compound	space group	system	functional	remark	result	experimental value
tetragonal V<sub>4</sub>Ru<sub>4</sub>Ir<sub>5</sub> (100)	I4/m	14.5 Å thin film	HSE12s	-	theoretical bandgap energy 0.0 eV	-
orthorhombic SnPtO<sub>4</sub>	Cmmm	-	MACE-MPA-0 (machine-learned potential)	without LO-TO splitting	highest-frequency Γ mode without LO–TO splitting 695 cm^-1	-
tetragonal MgTi<sub>2</sub>Sn	P4/mmm	Pb substituting for Mg, 1-in-8 replacement	DFT-PBEsol	-	substitutional energy 0.3 eV	-
monoclinic Pb<sub>4</sub>S<sub>2</sub>SeTe	C2/m	-	DFT (LDA)	doubtful	electron effective mass 0.13 m₀	-
monoclinic Sn<sub>2</sub>Se<sub>3</sub>Te	Pm	-	HSE06+D3	-	cell volume per atom 28 Å^3/atom	-
monoclinic Mo<sub>2</sub>S<sub>2</sub>SeTe	C2/m	2D slab, 3L	TASK	-	harmonic average of the effective mass of holes over crystal directions 1.164 m₀	-
triclinic Re<sub>2</sub>SSe<sub>3</sub>	P-1	2D slab, 1-layer	rVV10	-	electron affinity χ 4.2 eV	-
hexagonal AlTiSiN (10-10)	P6<sub>3</sub>mc	7.4 Å thin film	SOGGA	doubtful: a label or description may not fit the structure that was computed	electron work function 3.8 eV	-
cubic Cs<sub>2</sub>LiAlH<sub>6</sub>	Fm-3m	-	AM05	-	ΔE<sub>f</sub> -0.2 eV per atom	-
trigonal MnIr<sub>3</sub>Al<sub>2</sub> (10-10)	P-3m1	14.7 Å thin film	optB88-vdW	doubtful: it includes the strain energy of another functional's geometry	surface energy γ 2.6 J/m2	-
tetragonal Y<sub>5</sub>Sn<sub>3</sub>	I4/mcm	-	DFT-r2SCAN	-	cell volume per atom 28 Å^3/atom	Y5Sn3 (P63/mcm): volume 28.03 Å³/atom (diffraction)
orthorhombic MgSiN2	Pna21	Se substituting for Si, 1 in 8	DFT-HSE06	-	theoretical widest gap in the density of states around E<sub>F</sub> 3.366 eV; theoretical HOMO-LUMO energy gap ΔE<sub>HL</sub> 3.366 eV	undoped MgSiN2 (wurtzite-type superstructure, orthorhombic, Pna21): band gap 5.6 eV (powder, X-ray absorption and emission spectroscopy)
monoclinic V<sub>3</sub>Mo<sub>3</sub>B<sub>4</sub>	C2	Nb substituting for vanadium (6-fold site), 1-in-9 replacement	r2SCAN+rVV10	-	substitutional energy 0.2 eV	-
hexagonal Mg<sub>3</sub>RuPd<sub>2</sub>In<sub>3</sub>	P-62m	-	PET-OMat-S (machine-learned potential)	-	bulk modulus K 74 GPa	-
orthorhombic RbAlS<sub>2</sub> (110)	Ama2	7.8 Å thin film	DFT-HSE06	-	theoretical E<sub>g</sub>^dir 3.556 eV	-
triclinic K<sub>3</sub>ZnF<sub>6</sub>	P-1	-	DFT-r2SCAN	-	unit-cell parameter a 5.978 angstrom; cell length b 6.003 angstrom; c-axis length 6.240 angstrom	-